Calculated properties

* Cs3Rh2Cl9 in R3m, #160: GGA-PBE volume 31.5 Å³ per atom
* CuS in R-3m, #166: r²SCAN volume 17.4 Å³ per atom [experiment: CuS (P63/mmc): volume = 16.96 Å³/atom (295 K, diffraction)]
* UTa4C2N3 in P63mc, #186: r²SCAN net moment 0.00 μB per atom
* BeSO4·4H2O in P-4m2, #115: r²SCAN+rVV10 density 1.72 g/cm³, energy above competing phases 15 meV/atom, cohesive energy 4.08 eV/atom [experiment: BeSO4(H2O)4 (tetragonal, I-4c2): density = 1.71 g/cm³ (298 K)]
* VOBr in Pmmn, #59: r²SCAN+U+rVV10 energy of formation -1.87 eV per atom
* MgFe2F7 in P-1: r²SCAN+U volume 11.7 Å³ per atom
* AuAl in P213, #198: r²SCAN density 11.25 g/cm³, energy above competing phases 94 meV/atom, cohesive energy 3.82 eV/atom, states at Fermi level 0.15 per eV per atom [experiment: AuAl (distorted MnP (B31) type, P21/m): density = 11 g/cm³ (X-ray density, Guinier X-ray diffraction)]
* NaNiO2 in Cmcm, #63, double counting: following, kelvin: 600: PBEsol+DMFT at 600 K, paramagnetic gap of the paramagnet by DMFT 0.2 eV, paramagnet's largest lasting local moment along one axis by DMFT 1.0 μB, largest instantaneous local moment along one axis by DMFT 1.35 μB
* PdTe6Cl2 in P21/c: r²SCAN+rVV10 volume 32.4 Å³ per atom
* Gd3GaN in Pm-3m, #221: r²SCAN shear modulus 61 GPa, Young's modulus 148 GPa
* Ba4ZnRuO8 in C2/m, #12: r²SCAN volume 15.6 Å³ per atom
* URuB4 in Cmmm, #65: the free ion's multiplets free f ion's effective moment at 300 K 3.7 μB